{"formula": "ScInN2", "sg": "P4/mmm", "xc": "PBEsol", "remark": "doubtful", "average high-frequency dielectric constant": 10.88, "long-wavelength index of refraction (isotropic average)": 3.298}
{"formula": "Ba2CsI2P", "sg": "P-6m2, No. 187", "xc": "LDA", "remark": "doubtful: differences from other cells or methods may come from unequal k-meshes, smearings or other settings", "average high-frequency dielectric constant": 5.507, "long-wavelength index of refraction (isotropic average)": 2.347}
{"formula": "Ca2N2Zn", "sg": "I4/mmm, No. 139", "xc": "PBEsol", "remark": "doubtful", "average high-frequency dielectric constant": 6.452, "long-wavelength index of refraction (isotropic average)": 2.540}
{"formula": "O2-LiCoO2", "sg": "P63mc", "xc": "PBEsol", "remark": "doubtful", "average high-frequency dielectric constant": 8.863, "long-wavelength index of refraction (isotropic average)": 2.977}
{"formula": "hexagonal La2O3", "sg": "P-3m1", "xc": "r2SCAN", "average high-frequency dielectric constant": 4.485, "long-wavelength index of refraction (isotropic average)": 2.118, "linear birefringence (e-ray index minus o-ray index)": -0.024, "experimental value": "electronic permittivity = 4 (from refractive index squared), refractive index = 2.03 (at 589 nm)"}
{"formula": "ScBN2", "sg": "P3m1", "xc": "PBE", "average high-frequency dielectric constant": 7.579}
{"formula": "ClLaS4Sc2", "sg": "P4/mmm, No. 123", "xc": "PBEsol", "remark": "doubtful", "average high-frequency dielectric constant": 6.074, "long-wavelength index of refraction (isotropic average)": 2.465}
{"formula": "Cl2Pb", "sg": "P4_2/mnm, No. 136", "xc": "PBEsol", "average high-frequency dielectric constant": 4.107, "long-wavelength index of refraction (isotropic average)": 2.027, "linear birefringence (e-ray index minus o-ray index)": 0.047, "experimental value": "Cl2Pb (Pnma): electronic permittivity = 4.5 (square of refractive index); Cl2Pb (phase not stated): refractive index = 2.2 (yellow light)"}
{"formula": "HfZrO4", "sg": "P-4m2", "case": "+1.6% biaxial strain in the (001) plane", "xc": "PBE", "average high-frequency dielectric constant": 5.286, "long-wavelength index of refraction (isotropic average)": 2.299, "linear birefringence (e-ray index minus o-ray index)": -0.174}
{"formula": "Ba2O6SnZr", "sg": "Fm-3m, No. 225", "xc": "PBEsol", "average high-frequency dielectric constant": 4.649, "long-wavelength index of refraction (isotropic average)": 2.156, "linear birefringence (e-ray index minus o-ray index)": 0.000}
{"formula": "dolomite-type B2BaO6Ti", "xc": "LDA", "average high-frequency dielectric constant": 4.198, "long-wavelength index of refraction (isotropic average)": 2.049, "linear birefringence (e-ray index minus o-ray index)": -0.259}
{"formula": "AlAsBN", "sg": "P-6m2, No. 187", "xc": "PBE+D3(BJ)", "remark": "doubtful", "average high-frequency dielectric constant": 11.92}
{"formula": "B1 SeSr", "xc": "PBE", "average high-frequency dielectric constant": 5.169, "long-wavelength index of refraction (isotropic average)": 2.274, "linear birefringence (e-ray index minus o-ray index)": 0.000, "experimental value": "electronic permittivity = 4.24, refractive index = 2.22 (at 589 nm)"}
{"formula": "ordered Mg0.25Cd0.5Zn0.25Te", "sg": "P3m1, No. 156", "xc": "PBEsol", "remark": "doubtful", "average high-frequency dielectric constant": 7.943, "long-wavelength index of refraction (isotropic average)": 2.818}
{"formula": "TiSiO4", "sg": "Cmmm", "case": "-2.25% uniaxial strain along [100]", "xc": "PBE", "remark": "doubtful", "average high-frequency dielectric constant": 5.719}
{"formula": "GeMgN2", "sg": "R-3m, No. 166", "case": "+1% biaxial strain in the (0001) plane", "xc": "r2SCAN", "average high-frequency dielectric constant": 5.900, "long-wavelength index of refraction (isotropic average)": 2.429, "linear birefringence (e-ray index minus o-ray index)": -0.220}
{"formula": "rocksalt CaSe", "xc": "r2SCAN", "average high-frequency dielectric constant": 5.080, "long-wavelength index of refraction (isotropic average)": 2.254, "linear birefringence (e-ray index minus o-ray index)": 0.000, "experimental value": "electronic permittivity = 5.1 (rock-salt), refractive index = 2.274 (B1, at 589 nm)"}
{"formula": "ordered Cd0.75Mg0.25Se0.75Te0.25", "sg": "P3m1, No. 156", "xc": "PBEsol", "remark": "doubtful", "average high-frequency dielectric constant": 7.517, "long-wavelength index of refraction (isotropic average)": 2.742}
{"formula": "paraelectric CsH2O4P", "xc": "r2SCAN", "average high-frequency dielectric constant": 2.337, "long-wavelength index of refraction (isotropic average)": 1.529, "experimental value": "refractive index = 1.508 (at 589 nm, least principal value, optical microscopy)"}
{"formula": "cubic RbPbI3", "sg": "Pm-3m", "xc": "PBE", "remark": "doubtful", "average high-frequency dielectric constant": 5.264, "long-wavelength index of refraction (isotropic average)": 2.294, "experimental value": "RbPbI3 (Pnma): electronic permittivity = 4.82 (film, refractive index from interference)"}
{"formula": "rutile O2Sn", "xc": "PBEsol", "remark": "doubtful", "average high-frequency dielectric constant": 4.655, "long-wavelength index of refraction (isotropic average)": 2.158, "experimental value": "electronic permittivity = 3.9 (rutile), refractive index = 2 (rutile, approximate)"}
{"formula": "ordered ZnCl1.5Br0.5", "sg": "P3m1, No. 156", "xc": "PBE+D3", "average high-frequency dielectric constant": 3.841}
{"formula": "chalcopyrite As2SiZn", "case": "-1% biaxial strain in the (001) plane", "xc": "PBEsol", "remark": "doubtful", "average high-frequency dielectric constant": 13.00, "long-wavelength index of refraction (isotropic average)": 3.606, "experimental value": "unstrained As2SiZn (I-42d): electronic permittivity = 10.475 (along c), refractive index = 3.1 (experimental value quoted from a compilation)"}
{"formula": "ordered AlP0.5As0.25Sb0.25", "sg": "P-42m, No. 111", "xc": "PBE", "remark": "doubtful", "average high-frequency dielectric constant": 9.717, "long-wavelength index of refraction (isotropic average)": 3.117}
{"formula": "ordered TiPtGe0.5Si0.5", "sg": "P-4m2, No. 115", "case": "+1.5% biaxial strain in the (001) plane", "xc": "PBEsol", "remark": "doubtful", "average high-frequency dielectric constant": 18.84, "long-wavelength index of refraction (isotropic average)": 4.341}
{"formula": "β-CSi", "case": "+1% biaxial strain in the (111) plane", "xc": "LDA", "average high-frequency dielectric constant": 7.024, "long-wavelength index of refraction (isotropic average)": 2.650, "linear birefringence (e-ray index minus o-ray index)": -0.019, "experimental value": "unstrained CSi (3C, F-43m): electronic permittivity = 6.52 (index squared extrapolated to zero photon energy, refractive index extrapolation); unstrained CSi (cubic, F-43m): refractive index = 2.65 (at 589 nm); unstrained CSi (phase not stated): size of the birefringence = 0.043 (single crystal, at 589 nm)"}
{"formula": "AuNa3O", "sg": "Pm-3m, No. 221", "xc": "PW91", "remark": "doubtful", "average high-frequency dielectric constant": 6.188, "long-wavelength index of refraction (isotropic average)": 2.488}
{"formula": "rock-salt MgSe", "sg": "Fm-3m", "xc": "r2SCAN", "average high-frequency dielectric constant": 5.759, "long-wavelength index of refraction (isotropic average)": 2.400, "linear birefringence (e-ray index minus o-ray index)": 0.000, "experimental value": "electronic permittivity = 5.95 (rock-salt), refractive index = 2.44 (rock salt, at 589 nm)"}
{"formula": "Cs3NbO8", "sg": "I-42m, No. 121", "xc": "r²SCAN+D3(BJ)", "average high-frequency dielectric constant": 2.811, "long-wavelength index of refraction (isotropic average)": 1.677, "linear birefringence (e-ray index minus o-ray index)": 0.002}
{"formula": "CdS2Sn", "sg": "R-3m, No. 166", "case": "on the lattice of PbCdS2", "xc": "PBEsol", "remark": "doubtful", "average high-frequency dielectric constant": 15.93, "long-wavelength index of refraction (isotropic average)": 3.992}
{"formula": "ordered In0.5Ga0.5S", "sg": "P-6m2, No. 187", "xc": "PBE+D3(BJ)", "remark": "doubtful", "average high-frequency dielectric constant": 6.923, "long-wavelength index of refraction (isotropic average)": 2.631}
{"formula": "Al2P3Tl", "sg": "I-4m2, No. 119", "xc": "PBE", "remark": "doubtful", "average high-frequency dielectric constant": 10.93, "long-wavelength index of refraction (isotropic average)": 3.306}